DFT results

## NaLiTa2S4 in P-3m1, -0.5% biaxial strain in the (0001) plane
DD-PBE0 results
calculated minimum direct band gap: 1.966 eV

## WC-type HfS
M06-SX results
calculated electronic band gap: 0.00 eV

## TbSBr in Pmmn
LDA (VWN) results
remark: not the ground state
DOS within ~0.2 eV of E_F: 4.877 states/eV per atom
spin polarisation of the electronic states near the Fermi level: -100 %
maximum atom-resolved spin moment: 5.870 μ_B

## Ba2Zn2BiSbF2 in P4mm
DFT-r2SCAN results
formation energy: -1.95 eV/atom

## RbLiCdO2 in C2/m
DFT-PBEsol results
Debye temperature from elastic constants: 246.7 K

## TaAu in Cmme
WC results
remark: without LO-TO splitting
highest phonon wavenumber at q = 0 (without LO–TO splitting): 190 1/cm

## LiAlSe2 in I-42d
DFT-r2SCAN results
mean atomic volume: 23.2 Å³ per atom

## Nb in Im-3m, -1% biaxial strain in the (001) plane
SG4 results
resistivity–mean free path product in the basal plane: 3.789 10⁻¹⁶ Ω m²
c-axis resistivity scaling figure of merit (ρ_0λ): 3.868 10⁻¹⁶ Ω m²
E_strained − E_unstrained: 3.531 meV atom⁻¹
average in-plane stress (tensile positive): -2.719 GPa

## ZrTaNb2 in Fm-3m
TM results
calculated electronic band gap: 0.00 eV

## Ru3Cu in Pmmm
DFT-r2SCAN results
DOS within ~0.2 eV of E_F: 1.051 states/eV per atom
Fermi velocity averaged over the Fermi surface: 3.735 10⁵ m/s
direction-averaged Drude plasma frequency: 6.391 eV
mean ρ_0 × λ over crystal directions: 5.808 10⁻¹⁶ Ω m²

## Cu2Hg2Sc2TeS5 in P1
HISS results
calculated electronic band gap: 1.92 eV

## ZnSe in R3m
DFT-r2SCAN results
mean atomic volume: 22.7 Å³ per atom
experiment: ZnSe (F-43m): volume = 22.76 Å³/atom (diffraction)